{"formula": "tungsten diselenide (WSe2)", "case": "freestanding sheet, both in-plane lattice constants changed by +3%", "xc": "Stillinger-Weber (force field)", "remark": "without LO-TO splitting", "top zone-centre optical mode [cm^-1]": 364}
{"formula": "In2KCSb", "sg": "P4mm, no. 99", "case": "(001) biaxial strain, ε = -1.5%", "xc": "DFT-r2SCAN", "lattice parameter a [Å]": 4.535, "c-axis lattice parameter [Å]": 6.835, "crystal density [g/cm3]": 4.755, "average nearest-neighbour interatomic distance [Å]": 2.575, "minimum first-shell distance around In [Å]": 2.326, "longest In bond length in the first coordination shell [Å]": 2.326}
{"formula": "zinc silicon nitride (ZnSiN2)", "sg": "P-6m2, no. 187", "case": "8 GPa", "xc": "rev-vdW-DF2", "(V − V_0)/V_0 [%]": -9.107}
{"formula": "TiYAl2O6 (titanium yttrium aluminum oxide)", "sg": "P-3m1, no. 164", "xc": "DFT-PBE", "crystal density [g/cm3]": 4.306, "average nearest-neighbour interatomic distance [Å]": 1.935, "lattice parameter a [Å]": 3.311, "c-axis lattice parameter [Å]": 11.65, "average of the 6 shortest interatomic distances from the Ti site [Å]": 2.136}
{"formula": "chromium diselenide (CrSe2)", "sg": "P63/mmc, no. 194", "case": "(0001) biaxial strain, ε = -1%", "xc": "GW (G0W0@PBE)", "calculated energy band gap [eV]": 1.00, "experimental value": "CrSe2 (1H (trigonal prismatic) monolayer, P63/mmc): band gap = 0.75 eV (monolayer, film, nanostructure, scanning tunneling spectroscopy)"}
{"formula": "LaSb2As3", "sg": "P-6m2", "case": "+1.5% biaxial strain in the (10-10) plane", "xc": "DFT-r2SCAN", "calculated energy band gap [eV]": 0.00}
{"formula": "zinc-blende gallium antimonide", "sg": "F-43m, no. 216", "case": "uniaxial ε_[111] = +3%, ε_⊥ = 0", "xc": "DFT (LDA)", "strain energy per atom [meV per atom]": 7.679, "uniaxial normal stress (compression negative) [GPa]": 3.098}
{"formula": "GeSi4C4Sn", "sg": "Imm2, no. 44", "case": "(001) biaxial strain, ε = +2%", "xc": "DFT-PBE", "average volume per atom [Å^3/atom]": 13.4}
{"formula": "PbSiC2", "sg": "R3m", "case": "-3% biaxial strain in the (0001) plane", "xc": "CHGNet 0.3.0+D3(BJ) (machine-learned potential)", "average volume per atom [Å^3/atom]": 13.3}
{"formula": "AuSn8Sb (gold tin antimonide)", "sg": "C222, no. 21", "case": "(001) plane strained biaxially by +2.25%, remaining dimensions unchanged", "xc": "AM05", "DOS within ~0.2 eV of E_F [states/eV per atom]": 0.480}
{"formula": "Ta2O5", "sg": "Pmmn", "case": "+1.5% uniaxial strain along [001], other dimensions held", "xc": "DFT-PBEsol", "average nearest-neighbour interatomic distance [Å]": 1.906, "minimum first-shell distance around Ta [Å]": 1.862, "longest Ta bond length in the first coordination shell [Å]": 2.195}
{"formula": "MoWS3Se", "sg": "P3m1, no. 156", "case": "2 GPa", "xc": "MACE-MPA-0+D3(BJ) (machine-learned potential)", "average volume per atom [Å^3/atom]": 17.8}